First-principles data

When PbHfO3 (space group Pbam) is calculated with PBE+D3, the lattice constant a is 5.866 Å, the lattice constant b is 11.761 Å and the lattice constant c is 8.203 Å. Measurements on it find a = 5.858, b = 11.722, c = 8.225 Å (diffraction, on the paper's own axes).
We ran PBE0 on half-Heusler HfPdSn and found that its lattice constant a is 6.318 Å. In the lab, HfPdSn (F-43m) shows a = 6.299 Å (diffraction).